With DFT-LDA, we obtain for α-Ga2O3 in R-3c a volume of 9.6 Å³ per atom. As measured, Ga2O3 (C2/m) has a volume of 10.44 Å³/atom (273 K, diffraction).
Calculations on TaCo4Al5 in P4/mmm with DFT (PBEsol) yield a volume of 12.2 Å³ per atom.
Calculations on Ni4Au2CuAgPb8 in C2/m with MACE-MPA-0 (machine-learned potential) yield a volume of 22.2 Å³ per atom.
With PET-OMat-S (machine-learned potential), we obtain for Y4Hf2As3P3 in Cm a volume of 21.8 Å³ per atom.
Calculations on TiWCo4Ru2Al4 in Pmm2 with r2SCAN meta-GGA yield a volume of 12.7 Å³ per atom.
Calculations on VB in P21/m with r2SCAN meta-GGA yield a volume of 9.0 Å³ per atom. Experiment gives VB (Cmcm) a volume of 9.16 Å³/atom (295 K, diffraction).
Calculations on palmierite-type Ba3Nb2O8 with TM yield a volume of 17.1 Å³ per atom. As measured, it has a volume of 17.29 Å³/atom (diffraction).
Calculations on BaRh2Sb in R-3m with r2SCAN meta-GGA yield a volume of 24.7 Å³ per atom.